According to SevenNet-0 (machine-learned potential), CoNiAsP (P3̄m1) (2 + 2 superlattice) has a V/N of 13.1 Å³ per atom.

According to PET-OMAD-S (machine-learned potential), ordered Al₀.₅Ga₀.₅N (Pmc2₁) (1 + 1 superlattice) has a V/N of 10.9 Å³ per atom.

According to MACE-MPA-0 (machine-learned potential), Co2NiPdSi3Ge (Pm) (2 + 2 superlattice) has a V/N of 12.9 Å³ per atom.

According to PBEsol, HfZrCN (Pm) (2 + 2 superlattice) has a V/N of 12.1 Å³ per atom.

According to Stillinger-Weber (force field), CdHgZn₂S₂Se₂ (P3m1) (2 + 2 superlattice) has a V/N of 23.9 Å³ per atom.

At the PBEsol level, Cd2TeSe (P3m1) shows a V/N of 31.2 Å³ per atom.

At the PET-OMat-S (machine-learned potential) level, Pt₃Sb (I4/mmm) shows a V/N of 17.2 Å³ per atom.

According to PET-MAD-S 1.6 (machine-learned potential), dhcp Al has a V/N of 16.0 Å³ per atom. When Al (Fm-3m) is measured, the volume is 16.41 Å³/atom (diffraction).

At the MACE-MPA-0 (machine-learned potential) level, La₆LuSc (Pmm2) (1 + 1 superlattice) shows a V/N of 34.5 Å³ per atom.

At the PBE+D3(BJ) level, ordered Zr₀.₅Ti₀.₅Se₂ (P3̄m1) shows a V/N of 22.4 Å³ per atom. As measured, Zr0.5Ti0.5Se2 (P2/m) has a volume of 23.13 Å³/atom (diffraction).

According to r2SCAN, NbWMo2C2Si2 (P3m1) (2 + 2 superlattice) has a V/N of 12.9 Å³ per atom.

At the r2SCAN+D3(BJ) level, LaThAg4 (P6/mmm) (1 + 1 superlattice) shows a V/N of 23.1 Å³ per atom.

According to MACE-MPA-0 (machine-learned potential), ordered Hf₀.₇₅Ti₀.₂₅ (P4/mmm) has a V/N of 21.0 Å³ per atom.

According to LDA, In₄Al₂PNSb₄ (P4̄m2) (1 + 1 superlattice) has a V/N of 27.0 Å³ per atom.

According to PET-OMat-S (machine-learned potential), BaSrPt₂As₂ (P3̄m1) has a V/N of 25.4 Å³ per atom.

According to PBEsol, SnSi₂GeO₈ (P4̄m2) (1 + 1 superlattice) has a V/N of 20.6 Å³ per atom.

According to PW91, Ag (Fm3̄m) has a V/N of 17.8 Å³ per atom. When Ag (Fm-3m) is measured, the volume is 17.05 Å³/atom (293 K, diffraction).

At the PBE level, ordered Al₀.₅Ga₀.₅P (P3m1) (1 + 1 superlattice) shows a V/N of 20.9 Å³ per atom.

According to PET-OMat-S (machine-learned potential), YAuSn (P6₃mc) has a V/N of 23.9 Å³ per atom. As measured, it has a volume of 22.87 Å³/atom (diffraction).

According to PET-OMat-S (machine-learned potential), ordered Hf₀.₅Zr₀.₅V₂ (Pmma) (2 + 2 superlattice) has a V/N of 16.4 Å³ per atom.

According to PBE, ordered Mg₀.₂₅Cd₀.₇₅S (P4̄3m) has a V/N of 25.3 Å³ per atom.

At the PBEsol level, LaYO3 (P3m1) (1 + 1 superlattice) shows a V/N of 14.6 Å³ per atom.

At the EAM (force field) level, Ti₄CoNiCu₂ (P2₁/m) (2 + 2 superlattice) shows a V/N of 14.5 Å³ per atom.

According to PET-MAD-S 1.6 (machine-learned potential), Ta₂Mo₂CN (P2/m) has a V/N of 12.9 Å³ per atom.

According to PET-OMAD-S+D3(BJ) (machine-learned potential), RbNaLi₂Se₄ (P6̄m2) (1 + 1 superlattice) has a V/N of 23.4 Å³ per atom.

According to EAM (force field), FePtNi₂ (P2/m) has a V/N of 11.6 Å³ per atom.

According to rigid-ion Morse (force field), Sr2TiSnO6 (Fm-3m) (1 + 1 superlattice) has a V/N of 12.7 Å³ per atom.

At the PBE level, Fe₂CoPt₃Rh₂ (Pmm2) shows a V/N of 13.9 Å³ per atom.

According to revTPSS, Ti₂PdPtGeSi (Pmm2) (1 + 1 superlattice) has a V/N of 16.9 Å³ per atom.

At the MACE-MPA-0 (machine-learned potential) level, NbN (I41md) shows a V/N of 11.0 Å³ per atom. As measured, NbN (Fm-3m) has a volume of 10.57 Å³/atom (diffraction).

According to LDA, Pb₂CGe (P6₃mc) has a V/N of 24.4 Å³ per atom.

According to MACE-MPA-0 (machine-learned potential), PdPtNi₂Zn₄ (Pmmm) (2 + 2 superlattice) has a V/N of 13.4 Å³ per atom.